Computed values

r²SCAN0 predicts that CaCdNb4O12 (calcium cadmium niobium oxide) in C2/m (-1.5% uniaxial strain along [010]) has a calculated smallest direct gap of 5.989 eV.
GW (G0W0@r²SCAN) predicts that C4H4TlI3N2 in P-1 (+0.75% uniaxial strain along [010]) has a calculated smallest direct gap of 4.014 eV.
SCAN predicts that Au8SF6 in R-3 (remark: doubtful: the gap is so narrow that the bands may be crossed or inverted) has a calculated smallest direct gap of 0.434 eV.
mBEEF gives MgZn3TeSe3 in Cm a calculated smallest direct gap of 1.653 eV.
PBEsol+D3(BJ) gives C20H14N2O8 in P-1 (at 2 GPa) a calculated smallest direct gap of 1.102 eV.
mTASK predicts that PtNa2C6N6 in P-31m (+0.5% biaxial strain in the (0001) plane) has a calculated smallest direct gap of 6.590 eV.
HSE06+D3(BJ) gives ordered Hf0.2Ti0.8S2 in P-3m1 (-1.5% biaxial strain in the (0001) plane) a calculated smallest direct gap of 1.202 eV.
DFT-LDA predicts that ordered Mg0.4Hg0.2Zn0.4Te in I-4m2 has a calculated smallest direct gap of 0.834 eV.
HSE predicts that NaCs2SbO4 in I-4 (at 0.5 GPa) has a calculated smallest direct gap of 4.544 eV.
HSE predicts that MgCdPbHgSe4 in I-4 (at 4.5 GPa) has a calculated smallest direct gap of 2.420 eV.
r²SCAN0 gives Li2AuTaSe2S2 in Fmm2 (on the lattice of Li2AgTaSe2S2) a calculated smallest direct gap of 2.715 eV.
HSE06+D3 gives N in P63/mmc a calculated smallest direct gap of 9.332 eV and a median energy of the optical transitions of 13.95 eV. Experiment gives N2 (Pa-3) an optical gap of 8.5 eV (film, 6 K, VUV absorption).
HSEsol predicts that BiSbSe3 in Cc has a calculated smallest direct gap of 1.113 eV.
DSH predicts that α-CF4 (at 0.5 GPa) has a calculated smallest direct gap of 17.61 eV.
evGW0@r²SCAN predicts that TiGeO4 in I-4m2 has a calculated smallest direct gap of 5.138 eV.
r²SCAN gives Ba3Ge4 (barium germanide) in Cmmm (-1% biaxial strain in the (001) plane) (remark: doubtful: the gap is so narrow that the bands may be crossed or inverted) a calculated smallest direct gap of 0.154 eV.